When LiH (Fm-3m) is measured, the shear modulus is 35.6 GPa (polycrystal, 298 K, 7Li isotope, ultrasound), the Young's modulus is 77.6 GPa (powder, ultrasonic pulse-echo), the Poisson's ratio is 0.106 (isotropic average of measured elastic constants), the C11 is 65.31 GPa (single crystal, 298 K, natural Li isotopes, adiabatic) and the C12 is 14.76 GPa (single crystal, 298 K, natural Li isotopes, adiabatic). With r²SCAN+D4, we obtain for lithium hydride (space group No. 225) an effective isotropic shear modulus μ of 45.4 GPa, an isotropic modulus of elasticity E of 96.2 GPa, a Poisson's ratio of a randomly oriented polycrystal of 0.0591, a C11 of 85.1 GPa, a C12 of 12.0 GPa and a C13 of 12.0 GPa.
In experiments on Ni2NbGa (Fm-3m), a = 5.956 Å (experimental value quoted from Waki et al.). With optB86b-vdW, we obtain for Heusler Ni2NbGa (space group Fm-3m) an a of 5.950 angstrom.
Experiment gives Mo2BC (Cmcm) a Debye temperature of 529 K (orthorhombic, polycrystal, calorimetric, computed per mole of Mo atoms, not per all atoms). With optB88-vdW, we obtain for molybdenum boron carbide (space group No. 63) a compressional wave velocity v<sub>p</sub> of 8.05 km/s, a transverse sound velocity of 4.58 km/s and a Debye temperature (Θ<sub>D</sub>) of 690 K.
With BLYP, we obtain for alpha-strontium metasilicate (space group No. 15) a computed minimum direct band gap of 4.68 eV.
Calculations on thiospinel zinc thiochromite with RPBE (remark: without LO-TO splitting) yield a top zone-centre optical mode of 356 cm^-1.
Experiment gives ScIr2 (Fd-3m) a = 7.346 Å (C15 Cu2Mg type). With PBE+D3, we obtain for C15 ScIr2 (space group Fd-3m) an a of 7.336 angstrom.
In experiments on Sc2O3 (Ia-3), the formation enthalpy is -455.4 kcal/mol (298 K). Calculations on C-type scandium sesquioxide with HSE06+D3 yield a formation energy per atom of -3.82 eV atom⁻¹.
When Ca5(PO4)3F (P63/m) is measured, the bulk modulus is 98 GPa (fluorapatite). Calculations on Ca5(PO4)3F (space group P63/m) with PET-OMat, Reuss's bound at 300 K, on a structure that the potential relaxed and DFT didn't yield a B<sub>0</sub> of 73 GPa.
Experiment gives CaTiO3 (Pnma) a formation enthalpy of -1660.6 kJ/mol (298 K). Calculations on cubic calcium titanium trioxide (space group No. 221) with DFT-r2SCAN yield a formation energy per atom of -3.40 eV atom⁻¹.
In experiments on HgCr2S4 (Fd-3m), a = 10.201 Å (spinel). With vdW-DF3-opt2, we obtain for mercury thiochromite (space group No. 227) an a of 10.250 angstrom.
In the lab, GaPd2 (Pnma) shows a volume of 14.43 Å³/atom (295 K, diffraction). Calculations on GaPd<sub>2</sub> (space group No. 62) with DFT-PBE yield an atomic volume of 15.0 A^3/atom.
When YN (Fm-3m) is measured, a = 4.894 Å (powder). Calculations on rock-salt YN (space group Fm-3m) with DFT-r2SCAN yield an a of 4.897 angstrom.
Measurements on NaAsS2 (P21/c) find a volume of 23.00 Å³/atom (diffraction). With OFR2, we obtain for NaAsS<sub>2</sub> (space group No. 14) an atomic volume of 22.7 A^3/atom.
In experiments on Li3N (P6/mmm), a = 3.665, c = 3.89 Å (Li3N type, hP4). Calculations on α-trilithium nitride with r²SCAN0 yield an a of 3.584 angstrom and a unit cell dimension c of 3.838 angstrom.
With revPBE, we obtain for CuBaSeF (space group No. 129) an atomic volume of 21.6 A^3/atom.
In experiments on Fe2LuO4 (R-3m), the volume is 12.34 Å³/atom (diffraction). With vdW-DF3-opt2, we obtain for Fe<sub>2</sub>LuO<sub>4</sub> (space group No. 166) an atomic volume of 12.0 A^3/atom.
Calculations on marcasite-type ruthenium diarsenide with DFT-HSE06 yield a formation energy per atom of -0.58 eV atom⁻¹.
As measured, YVO4 (I41/amd) has an optical gap of 3.7 eV (powder, 295 K, inflection point of the photoluminescence excitation edge). Calculations on yttrium vanadate (space group No. 141) (on the r2SCAN structure) with B3LYP yield a computed minimum direct band gap of 4.78 eV.
In experiments on SnMgSrSe4 (Fdd2), a = 21.76, b = 21.858, c = 13.406 Å (293 K, diffraction, on the paper's own axes). Calculations on SnMgSrSe<sub>4</sub> (space group No. 43) with r²SCAN0 yield an a of 21.904 angstrom, a lattice constant b of 22.058 angstrom and a unit cell dimension c of 13.444 angstrom.
Experiment gives CaSi2B2O8 (Pnma) a = 8.047 Å (powder, 298 K, Guinier-Hagg XRD with Si standard, on the paper's own axes). Calculations on danburite (CaSi<sub>2</sub>B<sub>2</sub>O<sub>8</sub>) with r²SCAN+D3 yield an a of 7.995 angstrom, a lattice constant b of 7.715 angstrom and a unit cell dimension c of 8.747 angstrom.
Measurements on LuH2 (Fm-3m) find a = 5.033 Å (cubic fluorite-type, powder). With vdW-DF2, we obtain for fluorite-type LuH2 (space group Fm-3m) an a of 5.111 angstrom.
Experiment gives NaBr (Fm-3m) a band gap of 7.7 eV (single crystal). Calculations on B1 sodium bromide with DFT-r2SCAN yield a computed minimum direct band gap of 4.97 eV.
Calculations on sulvanite copper niobium selenide (space group No. 215) with vdW-DF3-opt2 yield a formation energy per atom of -0.48 eV atom⁻¹.
Calculations on Al<sub>3</sub>Ni<sub>2</sub>Ce (space group No. 191) with DFT-PBEsol yield a formation energy per atom of -0.58 eV atom⁻¹.